* orthorhombic ordered GeZr₀.₅Ti₀.₅O₃ in #38: r2SCAN+rVV10 (remark: doubtful: it includes the strain energy of another functional's geometry) formation energy from the elements -2.43 eV per atom
* shandite Sn₂Ni₃S₂, +0.5% biaxial strain in the (10-10) plane: DFT-PBEsol atomic volume 15.9 Å³ per atom; vs measured: unstrained Sn2Ni3S2 (R-3m): volume = 16.19 Å³/atom (diffraction)
* tetragonal NbZrN₂ in #123, -4.5% biaxial strain in the (001) plane: revPBE atomic volume 10.8 Å³ per atom
* tetragonal Al₃CoPtIr in #99, +1.6% uniaxial strain along [100]: DFT-PBEsol lattice parameter c 9.399 Å, mass per unit volume 11.16 g/cm3, average nearest-neighbor distance 2.541 Å, minimum first-shell distance around Ir 2.586 Å, largest Ir–ligand distance in the first coordination shell 3.000 Å, mean transverse strain ε_trans -0.632 %
* hexagonal ZnW₆SiSe₆ in #174: GFN1-xTB (tight binding) calculated band gap 0.00 eV
* rhombohedral BiBa₂SbO₆, +1.6% biaxial strain in the (10-10) plane: DFT-PBEsol atomic volume 15.7 Å³ per atom; vs measured: unstrained BiBa2SbO6 (R-3): volume = 15.66 Å³/atom (diffraction)
* tetragonal RhHf₂ in #140: DFT-PBEsol (remark: without LO-TO splitting) highest optical phonon frequency at Γ 223 cm⁻¹
* monoclinic ordered Sc₀.₈Al₀.₂N in #12: SevenNet-l3i5+D3(BJ) (machine-learned potential) formation energy from the elements -1.91 eV per atom
* rhombohedral ordered Sn₀.₅Ge₀.₅Se₀.₅Te₀.₅ in #160: DFT-PBEsol a-axis length 4.177 Å, lattice parameter c 20.87 Å, mass per unit volume 6.284 g/cm3, average nearest-neighbor distance 2.850 Å, minimum first-shell distance around Ge 2.851 Å, largest Ge–ligand distance in the first coordination shell 2.975 Å
* rhombohedral InNaSe₂ in #166, +2.4% uniaxial strain along [1-100]: DFT-PBE calculated min. direct gap 1.238 eV
* Pb2SnTiO6 in P4/mmm: DFT-PBE a-axis length 4.053 Å, lattice parameter c 8.052 Å, mass per unit volume 8.497 g/cm3, average nearest-neighbor distance 2.156 Å, shortest Pb nearest-neighbor distance 2.801 Å
* Mg6S4SeTe in P3m1: SevenNet-0 (machine-learned potential) formation energy from the elements -1.27 eV per atom
* monoclinic Ni₃PtGe₂Si₂ in #6: PET-OMat-S (machine-learned potential) min. optical phonon freq. at Γ (imag. as negative) 95.35 cm⁻¹
* monoclinic Ti₂ZrN₃ in #15: DFT (LDA) (remark: doubtful: it includes the strain energy of another functional's geometry) ΔE relative to the Immm configuration 0.035 meV atom⁻¹
* monoclinic NiRu₂HfSi₄ in #6, +1% uniaxial strain along [001]: rSCAN electronic density of states near the Fermi level (within about 0.2 eV) 0.303 states/eV per atom
* tetragonal NbKO₃ in #99, +1.6% uniaxial strain along [100]: GW (G0W0@LDA) calculated band gap 2.80 eV